Calculated properties

Crystal	Space group	System	Functional	Remark	Result	lab value
WC-type NbN	P$\bar{6}$m2, no. 187	-2% uniaxial strain along [11-20]	r²SCAN	-	mean atomic volume 11 Å3/atom	unstrained NbN (P-6m2): volume = 10.44 Å³/atom (diffraction)
Pt$_3$Cd	Pm$\bar{3}$m, no. 221	-	LAK	doubtful: it includes the strain energy of another functional's geometry	formation energy from the elements -0.2 eV atom⁻¹	-
LaNi$_2$Si$_2$	I4/mmm, no. 139	on the lattice of LaNi2P2	GGA-PBE	-	density of states N(E) averaged over approximately E$_F$ ± 0.2 eV 0.786 states/eV per atom	-
ω-Ti	-	-1.5% biaxial strain in the (0001) plane, other dimensions held	PET-OMat-S (machine-learned potential)	without LO-TO splitting	highest Γ-point phonon frequency 214 cm^-1	-
InGaB2N4	I-4	-	PET-OMAD-S (machine-learned potential)	-	lowest optical phonon frequency at Γ (imaginary shown as negative) 193.4 cm^-1; isotropic average of the lattice thermal conductivity tensor at room temperature 32.65 W/mK; κ$_{ph}$(300 K) perpendicular to the c axis 35.58 W/mK; c-axis phonon thermal conductivity κ$_{ph}$ at room temperature 26.81 W/mK; average lattice thermal conductivity of the isotopically pure crystal at room temperature 33.36 W/mK	-
sulvanite-type Cu$_3$TaTe$_4$	-	-	GGA-PBEsol	-	Voigt–Reuss–Hill shear modulus 23.78 GPa; E$_{VRH}$ 58.55 GPa; second-order elastic constant C$_{11}$ 68.57 GPa; second-order elastic constant C$_{12}$ 20.14 GPa; second-order elastic constant C$_{44}$ 23.49 GPa	-
beta-NaN$_3$	-	-	DFT-LDA	-	calculated direct gap E$_g$,dir 4.313 eV	-
GaAlAs2	P3m1	at 8 GPa	GGA-PBEsol	-	volume change -8.717 %	-
YScInN$_3$	P3m1, no. 156	-	DFT-LDA	-	calculated bandgap 1.1 eV	-
MgLi$_2$In	Fm$\bar{3}$m, no. 225	-	PET-OMAD-S (machine-learned potential)	-	Voigt–Reuss–Hill shear modulus 21.13 GPa; E$_{VRH}$ 51.94 GPa; second-order elastic constant C$_{11}$ 42.46 GPa; second-order elastic constant C$_{12}$ 26.73 GPa; second-order elastic constant C$_{44}$ 39.89 GPa; isotropic Poisson ratio (VRH) 0.229	-
AlCu	P6$_3$/mmc, no. 194	-	PET-MAD-S 1.6 (machine-learned potential)	-	second-order elastic constant C$_{44}$ 53.06 GPa; isotropic Poisson ratio (VRH) 0.285; longitudinal acoustic velocity (polycrystalline average) 5.610 km s⁻¹; polycrystalline shear wave velocity 3.074 km s⁻¹; Debye temperature Θ$_D$ from the average sound velocity 430.7 K	-
Rb$_2$PtC$_2$	P$\bar{3}$m1, no. 164	+1.5% biaxial strain in the (0001) plane	GGA-PBEsol	-	lowest optical phonon frequency at Γ (imaginary shown as negative) 34.31 cm^-1; isotropic average of the lattice thermal conductivity tensor at room temperature 5.636 W/mK; κ$_{ph}$(300 K) perpendicular to the c axis 1.139 W/mK; c-axis phonon thermal conductivity κ$_{ph}$ at room temperature 14.63 W/mK; average lattice thermal conductivity of the isotopically pure crystal at room temperature 5.689 W/mK	-
O3-NaScO$_2$	-	at 4 GPa	WC	-	calculated direct gap E$_g$,dir 4.725 eV	-
TiTaMoAl	P4mm, no. 99	-	GGA-PBEsol	-	bulk modulus B$_0$ 169 GPa	-
LuAg	Pm-3m	-	PBE+D3(BJ)	-	mean atomic volume 22 Å3/atom	-
Ti$_2$MoRu	P4/mmm, no. 123	-	r²SCAN	-	Debye temperature Θ$_D$ from the average sound velocity 425.2 K	-
Y2InN3	P-3m1	-	optB88-vdW	-	mean atomic volume 14 Å3/atom	-
zincblende GaAs	F$\bar{4}$3m, no. 216	-0.5% uniaxial strain along [110]	WC	-	E$_{strained}$ − E$_{unstrained}$ 0.193 meV atom⁻¹; applied uniaxial stress (σ > 0 for tension) -0.543 GPa	-
Hg4Te3S	P-43m	-	GGA-PBE	-	Voigt–Reuss–Hill shear modulus 11.94 GPa; E$_{VRH}$ 32.40 GPa; frequency of the highest optical mode at Γ in the computed cell 199.0 cm^-1; formation energy referenced to the F$\bar{4}$3m phases of HgTe and HgS 21.11 meV atom⁻¹; isotropic Poisson ratio (VRH) 0.357; longitudinal acoustic velocity (polycrystalline average) 2.692 km s⁻¹	-
LaAlGe	I4$_1$md, no. 109	+2.4% biaxial strain in the (001) plane	GGA-PBEsol	-	mean atomic volume 24 Å3/atom	unstrained LaAlGe (I41md): volume = 23.23 Å³/atom (diffraction)
CaCrO4	I41/amd	-	PET-OMAD-S (machine-learned potential)	-	second-order elastic constant C$_{44}$ 32.26 GPa; isotropic Poisson ratio (VRH) 0.317; longitudinal acoustic velocity (polycrystalline average) 6.036 km s⁻¹; polycrystalline shear wave velocity 3.126 km s⁻¹; Debye temperature Θ$_D$ from the average sound velocity 437.7 K	-
AlB$_2$N$_2$P	P3m1, no. 156	+1.5% biaxial strain in the (0001) plane	DFT-LDA	-	E$_{strained}$ − E$_{unstrained}$ 5.847 meV atom⁻¹; direction-averaged in-plane stress σ$_{ip}$ (positive for tension) 6.548 GPa	-
WMoN$_2$	P3m1, no. 156	-	GGA-PBEsol	-	density of states N(E) averaged over approximately E$_F$ ± 0.2 eV 0.642 states/eV per atom; mean Fermi velocity ⟨v$_F$⟩ 3.702 10⁵ m/s; Voigt–Reuss–Hill shear modulus 77.63 GPa; E$_{VRH}$ 214.5 GPa; second-order elastic constant C$_{11}$ 373.4 GPa; second-order elastic constant C$_{12}$ 208.4 GPa	-
Be	P6$_3$/mmc, no. 194	+2.4% uniaxial strain along [0001], other dimensions held	DFT-LDA	-	calculated bandgap 0.0 eV	unstrained Be (P63/mmc): band gap = 0 eV (a metal, no gap)